Calculated properties

We ran DFT-PBEsol on Y₃Ga₂Ge₂ [C2/m] and found that its formation energy is -0.8 eV per atom.
We ran DFT-HSE06 on ScNb₂O₆ [P2₁/c] (remark: doubtful: it includes the strain energy of another functional's geometry) and found that its formation energy is -3.0 eV per atom.
When AgCl [P4₂/mnm] is calculated with DFT (LDA), the formation energy is -0.5 eV per atom. In experiments on AgCl (Fm-3m), the formation enthalpy is -127.1 kJ/mol (298 K).
We ran DFT-r2SCAN on a sheet of Hf2ZrTiSe8 [P2/m] (1 layer) (remark: doubtful: it includes the strain energy of another functional's geometry) and found that its formation energy is -1.5 eV per atom.
When TiMo₃ [Fm3̄m] is calculated with DFT-PBEsol, the formation energy is -0.1 eV per atom.
When La2Y3Bi4Sb [Imm2] is calculated with MACE-MPA-0 (machine-learned potential), the formation energy is -1.0 eV per atom.
We ran DFT-r2SCAN on Ba₈LaYO₁₀ [P4] and found that its formation energy is -2.9 eV per atom.
We ran DFT-r2SCAN on ScAu₂AgGa₂ [P3̄m1] and found that its formation energy is -0.5 eV per atom.
When ordered SnHf₀.₂₅Zr₀.₇₅S₃ [Pm] is calculated with DFT-PBEsol, the formation energy is -1.2 eV per atom.
We ran rVV10 on CrAlSe₃ [P2₁/m] and found that its formation energy is -0.6 eV per atom.
We ran r2SCAN+D3(BJ) on Cs₂InBiI₆ [R3̄] and found that its formation energy is -1.3 eV per atom.
We ran PET-OMat-S (machine-learned potential) on L12 Pt₃Sn and found that its formation energy is -0.4 eV per atom. In the lab, it shows a formation enthalpy of -200 kJ/mol (give or take 0.022, at 298 K, by direct calorimetry).
When Ni₃Ga₂Al [P3̄m1] is calculated with r2SCAN+rVV10, the formation energy is -0.5 eV per atom.
We ran SevenNet-l3i5 (machine-learned potential) on LaNbPO [P4/nmm] and found that its formation energy is -1.8 eV per atom.
We ran DFT-PBEsol on Sr₂TeSeV₄O₁₆ [C2/m] and found that its formation energy is -2.1 eV per atom.
We ran DFT-r2SCAN on YMo₃WCu₃O₁₂ [R3̄] and found that its formation energy is -1.8 eV per atom.